First-principles data

Formula; Space group; System; expt.; Theory; Volume [Å³/atom]
Pb2OIF; Cmme; -; -; DFT-r2SCAN; 24.1
IrTeI; Pnma; -; -; r2SCAN+rVV10; 28.9
cubic CsClO4; -; -; volume = 21.01 Å³/atom (diffraction); DFT-PBE; 22.3
Zn9Ni8La2; R-3m, #166; -; -; DFT-r2SCAN; 14.4
Sr4Bi2O; I4/mmm; no spin; -; DFT-r2SCAN; 31.6
Lu4La2O9; C2/m, #12; -; -; DFT-r2SCAN; 14.2
SnCrTlS4; Pm, #6; -; -; r2SCAN+rVV10; 24.2
Pr4Al3Si5; Pmm2; -; -; DFT-r2SCAN; 21.9
ScIr3; P63/mmc; -; -; DFT-PBE; 15.4
Ruddlesden–Popper Co2Sr3O5Cl2; -; -; volume = 15.06 Å³/atom (diffraction); r2SCAN+rVV10; 15.0
Ba3Gd2Th5As10; R-3m; -; -; r2SCAN+rVV10; 29.2
BaNbS3; P63/mmc; -; -; DFT-r2SCAN; 23.8
MnCoBaOS2; P2_1/m, #11; -; -; DFT-r2SCAN; 21.0
Li4Mg2Os2O9; C2/m; -; -; DFT-r2SCAN; 9.6
LiYF4; I41/a; -; volume = 11.93 Å³/atom (diffraction); DFT-HSE06; 12.0
CaKP; P4/nmm, #129; -; -; HSEsol; 30.6
Au2MgS2; I-42d, #122; -; -; DFT-r2SCAN; 23.0
BeMg2Se3; Cmc2_1, #36; -; -; r2SCAN+rVV10; 22.7
Mn2CdO4; I4_1/a, #88; -; -; DFT-r2SCAN; 11.8
Al7Pt2Rh4; R-3m, #166; -; -; DFT-r2SCAN; 14.2
UScO4; I4_1/amd, #141; -; -; DFT-PBEsol; 11.4
CrLi2O2F; P-3m1, #164; -; -; r2SCAN+U; 8.5
Co2Na5S4Br; I4mm, #107; -; -; DFT-r2SCAN; 21.4
Mg3Sr3P4; Cmc2_1, #36; -; -; r2SCAN+rVV10; 24.9
rock salt ZrC; Fm-3m, #225; -; volume = 12.98 Å³/atom (298 K, diffraction); DFT-PBE; 13.1
Mn3Ca5O8; F222, #22; -; -; r2SCAN+rVV10; 12.5
BeLaO; Cmcm, #63; -; -; vdW-DF3-opt2; 15.1
Ga2(BO3)F3; P21212; -; -; DFT-r2SCAN; 9.4
SrTeO3; P2_13, #198; -; SrTeO3 (C2): volume = 17.89 Å³/atom (295 K, diffraction); DFT-PBE; 18.5
AlBeK3S4; C2, #5; -; -; DFT-PBE; 24.9
chenite (Pb4CuS2O14H6); -; -; volume = 12.11 Å³/atom (diffraction); r2SCAN+rVV10; 11.9
HoZrS2; P63/mmc; -; -; DFT-PBE; 19.4